Simulation summary

| Compound | Symmetry | System | Theory | Atomic volume [Å³/atom] | expt. |
|---|---|---|---|---|---|
| CdOSc₂ | R3m | - | DFT (LDA) | 16 | - |
| Mo3Nb3Pt2 | R32 | - | DFT-r2SCAN | 16 | - |
| Au₂CaSrZn | Imm2 | - | DFT-r2SCAN | 25 | - |
| Ir2CuAl | Fm-3m | - | r²SCAN-L | 13 | - |
| InTi₃ | I4/mmm | -1% [001] uniaxial strain | DFT (LDA) | 17 | - |
| KLi2Sb | Amm2 | - | SevenNet-0 (machine-learned potential) | 29 | - |
| O | Cmcm | P = 6 GPa | r²SCAN+D4 | 10 | - |
| La₂NaNbO₆ | R3 | - | DFT-PBEsol | 14 | - |
| Cd₄Hg₄S₇Se | P3m1 | - | r²SCAN+D4+SOC | 26 | - |
| AlCuNi₂ | I4/mmm | +0.5% (001) biaxial strain | DFT-PBEsol | 11 | - |
| Al3B3P4As2 | P3m1 | - | DFT-PBEsol | 17 | - |
| CdGeO₆Zn₃ | R3m | - | DFT (LDA) | 12 | - |
| CoMn₃ | P6₃/mmc | - | SevenNet-0 (machine-learned potential) | 11 | - |
| BaCdF₄ | Cmc2₁ | - | DFT-r2SCAN | 17 | - |
| NbPt₃ | Pm3̄m | - | DFT-r2SCAN | 16 | NbPt3 (P21/m): volume 15.35 Å³/atom (diffraction) |
| BeAl2Te2Se2 | P1 | - | DFT-PBEsol | 25 | - |